C18H8S4 (P21/c): theory against experiment

Volume
- calculated, HSE06+D3: 12.1 Å³/atom
- calculated, rVV10: 11.59 Å³/atom
- calculated, r²SCAN+D3(BJ): 11.61 Å³/atom
- calculated, SevenNet-0+D3(BJ) (machine-learned potential): 11.19 Å³/atom
- expt.: 11.50 Å³/atom (296 K, diffraction)